{"compound": "diamond-cubic germanium", "system": "structure from r2SCAN relaxation", "method": "DD-RSH-CAM with spin-orbit coupling", "calculated band gap [eV]": 0.59}
{"compound": "B19 TiPt", "space_group": "Pmma, orthorhombic", "method": "PBE0", "lattice constant a [Å]": 4.587, "lattice constant b [Å]": 2.759, "lattice constant c [Å]": 4.853, "expt.": "a = 4.59 Å (powder, X-ray diffraction, on the paper's own axes)"}
{"compound": "PbCrO4", "space_group": "P21/c", "method": "revPBE", "remark": "it relaxed far from the starting structure", "formation energy [eV per atom]": -1.59, "expt.": "formation enthalpy -910 kJ/mol (298 K)"}
{"compound": "cubic BaSnO3", "space_group": "Pm-3m", "method": "r2SCANh", "remark": "of the electrons alone, at long wavelengths", "refractive index": 2.02, "birefringence": 0.000, "expt.": "refractive index 2.35 (cubic perovskite, single crystal, at 355 nm)"}
{"compound": "α-cesium chloride", "method": "r2SCAN+rVV10", "remark": "without LO-TO splitting", "highest zone-center phonon [cm⁻¹]": 107, "expt.": "CsCl (Pm-3m): highest zone-centre phonon 101 cm⁻¹ (film, far-infrared transmission)"}
{"compound": "orthorhombic AgCd₂GaS₄", "space_group": "Pmn2₁, orthorhombic", "system": "structure from r2SCAN relaxation", "method": "G0W0 from HSE06", "calculated least direct gap [eV]": 2.68, "expt.": "band gap 2.28 eV (single crystal, 297 K, optical absorption edge)"}
{"compound": "monoclinic Li₃NiCoMnO₆", "space_group": "C2, monoclinic", "method": "AM05", "remark": "without LO-TO splitting", "highest zone-center phonon [cm⁻¹]": 573}
{"compound": "rhombohedral chromium tribromide", "method": "r2SCAN-L", "lattice constant a [Å]": 6.396, "lattice constant c [Å]": 19.339, "expt.": "a = 6.26, c = 18.2 Å (BiI3 type, rhombohedral, hexagonal axes)"}
{"compound": "orthorhombic CsGdZnTe₃", "space_group": "Cmcm, orthorhombic", "method": "r2SCAN", "spin moment of Gd [μB]": 7.03}
{"compound": "orthorhombic AgTe", "space_group": "Pnma, orthorhombic", "method": "HSE06+D3", "calculated band gap [eV]": 0.87, "expt.": "band gap 0.73 eV (orthorhombic)"}
{"compound": "cubic RbOs₂O₆", "space_group": "Fd3̄m, cubic", "method": "r2SCAN0", "formation energy [eV per atom]": -1.21}
{"compound": "CrB-type ScSi", "space_group": "Cmcm", "method": "revPBE+D3", "lattice constant a [Å]": 3.910, "lattice constant b [Å]": 9.733, "lattice constant c [Å]": 3.604, "expt.": "a = 3.988, b = 9.882, c = 3.659 Å (powder, experimental cell quoted from ICSD 42946, on the paper's own axes)"}
{"compound": "AgAsSe2", "space_group": "R-3m", "method": "r2SCAN", "lattice constant c [Å]": 19.602, "expt.": "a = 3.915, c = 20.376 Å (diffraction)"}
{"compound": "B20 RuGe", "method": "rev-vdW-DF2", "calculated band gap [eV]": 0.13, "expt.": "band gap 0.15 eV (B20 cubic, ceramic, electrical resistivity)"}
{"compound": "InI", "space_group": "Cmcm", "method": "B3LYP", "remark": "it relaxed far from the starting structure", "electronic permittivity": 3.24, "expt.": "electronic permittivity 7.7"}
{"compound": "Fe2P-type palladium silicide", "method": "PBE0", "lattice constant a [Å]": 6.446, "lattice constant c [Å]": 3.499, "expt.": "a = 6.528, c = 3.437 Å (Fe2P type (C22), Si-rich limit)"}
{"compound": "orthorhombic chrome carbide (Cr₃C₂)", "space_group": "Pnma, orthorhombic", "method": "r2SCAN+rVV10", "isotropic shear modulus [GPa]": 170, "isotropic Young's modulus [GPa]": 414, "isotropic Poisson's ratio": 0.216, "elastic constant C11 [GPa]": 358, "elastic constant C12 [GPa]": 149, "elastic constant C13 [GPa]": 154, "expt.": "shear modulus 182 GPa (polycrystal, ultrasonic interferometry), Young's modulus 373 GPa (orthorhombic, ceramic), Poisson's ratio 0.28"}
{"compound": "Y3Ga5O12", "space_group": "Ia-3d", "method": "RPBE", "elastic constant C33 [GPa]": 231, "elastic constant C44 [GPa]": 81.8, "elastic constant C66 [GPa]": 81.8, "expt.": "C44 95.5 GPa (garnet, single crystal, 300 K)"}
{"compound": "defect chalcopyrite HgGa2S4", "space_group": "I-4", "method": "OFR2", "volume [Å³ per atom]": 22.4, "expt.": "volume 22.21 Å³/atom (diffraction)"}
{"compound": "orthorhombic La₄FeSb₂Se₁₀", "space_group": "Pbcm, orthorhombic", "method": "LDA", "lattice constant a [Å]": 15.367, "lattice constant b [Å]": 7.738, "lattice constant c [Å]": 13.445, "expt.": "a = 15.596, b = 7.869, c = 13.96 Å (293 K, diffraction, on the paper's own axes)"}
{"compound": "BiCu3S3", "space_group": "P212121", "method": "r2SCAN+D4", "remark": "the highest polar mode's", "TO phonon at Γ [cm⁻¹]": 355}
{"compound": "LiIn", "space_group": "Fd-3m", "method": "r2SCAN+rVV10", "cohesive energy [eV per atom]": 2.48}
{"compound": "Ag2MoO4", "space_group": "Fd-3m", "method": "rev-vdW-DF2", "lattice constant a [Å]": 9.322, "expt.": "a = 9.26 Å (spinel)"}
{"compound": "H3PO4", "space_group": "P21/c", "method": "vdW-DF3-opt2", "volume [Å³ per atom]": 9.7, "expt.": "volume 9.51 Å³/atom (295 K, diffraction)"}
{"compound": "NaCl-type lanthanum antimonide", "method": "r2SCAN", "cohesive energy [eV per atom]": 4.77, "expt.": "cohesive energy 913 kJ/mol (heats of formation)"}
{"compound": "monoclinic K₃Ta₂AsS₁₁", "space_group": "Cc, monoclinic", "method": "r2SCAN, corrected for spin-orbit coupling", "calculated band gap [eV]": 2.11, "expt.": "optical gap 2.21 eV (powder, electronic absorption spectroscopy)"}
{"compound": "cubic Y2O3", "space_group": "Ia-3", "method": "B3LYP", "volume [Å³ per atom]": 15.2, "expt.": "volume 14.89 Å³/atom (diffraction)"}
{"compound": "orthorhombic Na₃VB₆O₁₃", "space_group": "P2₁2₁2₁, orthorhombic", "method": "RPBE", "remark": "it relaxed far from the starting structure", "lattice constant a [Å]": 7.885, "lattice constant b [Å]": 10.472, "lattice constant c [Å]": 13.257, "expt.": "a = 7.736, b = 10.188, c = 12.57 Å (273 K, diffraction, on the paper's own axes)"}
{"compound": "orthorhombic YNiAl₂", "space_group": "Cmcm, orthorhombic", "method": "LDA", "volume [Å³ per atom]": 16.9}
{"compound": "C40 VSi2", "space_group": "P6422", "method": "optB88-vdW", "formation energy [eV per atom]": -0.33, "expt.": "formation enthalpy -122.2 kJ/mol (hexagonal, 298 K)"}
{"compound": "orthorhombic palladium disulfide", "system": "structure from r2SCAN relaxation", "method": "B3LYP", "remark": "it relaxed far from the starting structure", "calculated least direct gap [eV]": 2.38}
{"compound": "La5Si3", "space_group": "I4/mcm", "method": "r2SCAN+rVV10", "formation energy [eV per atom]": -0.69}